First-principles data

formula & symmetry & system & method & remark & result & lab value \\
\hline
P$_{4}$S$_{6}$(10$\bar{2}$) & P2$_{1}$/c & - & r²SCAN+rVV10 & - & specific surface energy 0.18 J m⁻² & - \\
As$_{2}$O$_{5}$ & C2/c & - & DFT-HSE06 & - & average volume per atom 12.3 Å^3/atom & As2O5 (P212121): volume 12.07 Å³/atom (diffraction) \\
Li5RhIr4 & P-6m2 & - & r²SCAN+rVV10 & the magnetic order is undecided & net spin moment 0.03 μ_B/atom & - \\
SrMgIr$_{2}$O$_{6}$ & P$\bar{3}$1m & - & DFT-r2SCAN & - & mass density 7.16 g/cm³; energy relative to competing phases 130 meV/atom; energy of cohesion 5.15 eV atom⁻¹ & - \\
NF3 & I-43m & - & rev-vdW-DF2 & - & formation energy from the elements -0.52 eV atom⁻¹ & - \\
FeSi2 & Cmce & - & G₀W₀@r²SCAN & - & computed minimum direct band gap (G0W0+SOC) 1.20 eV; computed G₀W₀+SOC gap difference E$_{g}$(direct) − E$_{g}$(fundamental) 0.01 eV & - \\
ZnGeN$_{2}$ & I$\bar{4}$2d & temperature: 300 & Boltzmann equation in the hybrid HSE06 & - & average κ$_{L}$ at room temperature (HSE06, BTE) 65.52 W/(m·K); phonon thermal conductivity κ$_{ph}$ in the direction where it is lowest, from the Boltzmann equation with HSE06 at room temperature 62.96 W/(m·K); max-to-min anisotropy ratio of the phonon thermal conductivity at room temperature from HSE06 BTE calculations 1.12; avg. phonon linewidth/frequency (300 K, BTE, HSE06) 0.64 %; relative coherence contribution to the lattice thermal conductivity at room temperature (BTE, HSE06) 0.46 % & - \\
fergusonite YNbO$_{4}$ & - & - & DFT-r2SCAN & - & r2SCAN-BTE phonon thermal conductivity at room temperature, maximised over all directions 5.50 W/(m·K) & - \\
Ag2Zn2Fe(PO4)3 & C2/c & - & r²SCAN+U & - & average volume per atom 11.1 Å^3/atom & - \\
RbMnN$_{2}$ & Cmce & - & DFT-r2SCAN & - & average volume per atom 17.0 Å^3/atom & - \\
ReB & P$\bar{6}$m2 & - & DFT-r2SCAN & - & computed bandgap 0.00 eV & - \\
MgAu$_{4}$Cd$_{3}$ & Im$\bar{3}$m & - & DFT-r2SCAN & - & formation energy from the elements -0.30 eV atom⁻¹ & - \\